Crystal, Symmetry, Case, Method, Remark, Result, experiment
stannite Cu2ZnSiTe4, -, -, HSE06 hybrid DFT, -, calculated direct band gap 1.17 eV; ρ 5.64 g/cm³; signed distance to the hull of all other phases (positive above) -7 meV per atom, "band gap 1.47 eV (tetragonal), density 5.77 g/cm³ (stannite, 300 K, X-ray)"
Ruddlesden-Popper barium orthostannate, -, -, r2SCANh, -, calculated direct band gap 4.72 eV; calculated band gap in the presence of spin-orbit coupling 4.37 eV; ρ 6.65 g/cm³; signed distance to the hull of all other phases (positive above) -30 meV per atom, "Ba2SnO4 (I4/mmm): density 6.4 g/cm³ (nanostructure, experimental, nanocrystalline powder, hydrostatic in toluene)"
sulvanite copper niobium sulfide, -, -, HSE06+D3, -, calculated direct band gap 3.15 eV; calculated band gap in the presence of spin-orbit coupling 2.61 eV; ρ 4.32 g/cm³; signed distance to the hull of all other phases (positive above) 9 meV per atom, -
Cu2CdGeTe2Se2, "C2, No. 5", -, r2SCAN+rVV10, -, calculated direct band gap 0.18 eV; calculated band gap in the presence of spin-orbit coupling 0.11 eV, -
NaAsS2, R-3, -, HSE06 hybrid DFT, -, calculated direct band gap 3.27 eV; calculated band gap in the presence of spin-orbit coupling 3.21 eV, NaAsS2 (P21/c): band gap 2.23 eV
TlTbTe4, "P4/nbm, No. 125", -, HSE06 hybrid DFT, 4f levels left out, calculated direct band gap 1.60 eV; calculated band gap in the presence of spin-orbit coupling 0.46 eV, -
Bi2SeS2, "Pnma, No. 62", -, HSE06 hybrid DFT, -, calculated direct band gap 1.91 eV, -
Bi4Sb2S9, "C2/c, No. 15", -, HSE06 hybrid DFT, -, calculated direct band gap 2.24 eV, -
BaGa2As2, P21/c, -, HSE06 hybrid DFT, -, calculated direct band gap 1.85 eV; calculated band gap in the presence of spin-orbit coupling 1.72 eV, -
TlSe-type InGaTe2, "I4/mcm, No. 140", spin polarization neglected, r2SCAN meta-GGA, -, calculated direct band gap 0.65 eV, -
Ra2WO5, "P1, No. 1", -, HSE06 hybrid DFT, -, calculated direct band gap 4.14 eV; calculated band gap in the presence of spin-orbit coupling 3.97 eV; ρ 6.99 g/cm³; signed distance to the hull of all other phases (positive above) 83 meV per atom, -
magnesium zirconate, "R3c, No. 161", -, HSE06 hybrid DFT, -, calculated direct band gap 6.47 eV; calculated band gap in the presence of spin-orbit coupling 6.45 eV, -
inverse spinel magnesium ferrite, "Imma, No. 74", -, HSE06 hybrid DFT, -, calculated direct band gap 3.14 eV; ρ 4.55 g/cm³; signed distance to the hull of all other phases (positive above) -30 meV per atom, "MgFe2O4 (spinel, Fd-3m): density 4.52 g/cm³ (X-ray density)"
Cs4ZrTe4, "P-1, No. 2", -, HSE06 hybrid DFT, -, calculated direct band gap 2.93 eV, -
C2H4O2N2, "P21/c, No. 14", -, HSE06 hybrid DFT, -, calculated direct band gap 3.28 eV, -
KNa3WO5, "C2/m, No. 12", -, r2SCAN meta-GGA, -, calculated direct band gap 4.28 eV, -
Cd2ZnSe3, "Imm2, No. 44", -, HSE06+D3, -, calculated direct band gap 1.78 eV; calculated band gap in the presence of spin-orbit coupling 1.66 eV; ρ 5.67 g/cm³; signed distance to the hull of all other phases (positive above) 7 meV per atom, "Cd2ZnSe3 (alloy, P63mc): band gap 1.99 eV (295 K, photoluminescence)"
Li2Ba4Cd3P6, "Cmcm, No. 63", -, r2SCAN meta-GGA, -, calculated direct band gap 0.81 eV, -
NiRuS4, "P21/c, No. 14", -, HSE06 hybrid DFT, -, calculated direct band gap 1.82 eV, -
Al8SiO14, Pmc21, -, HSE06 hybrid DFT, -, calculated direct band gap 5.12 eV, -
Ge(TeO3)2, P21/c, -, HSE06 hybrid DFT, -, calculated direct band gap 5.45 eV, -
alpha-arsenic tritelluride, -, -, HSE06 hybrid DFT, -, calculated direct band gap 0.88 eV; calculated band gap in the presence of spin-orbit coupling 0.58 eV, band gap 0.43 eV
Bi12SnO20, "I23, No. 197", -, HSE06 hybrid DFT, -, calculated direct band gap 3.97 eV; calculated band gap in the presence of spin-orbit coupling 3.22 eV, "band gap 2.86 eV (powder, 295 K, diffuse reflectance)"
Bi2Sn2S5, "P-3m1, No. 164", -, HSE06 hybrid DFT, -, calculated direct band gap 0.80 eV, -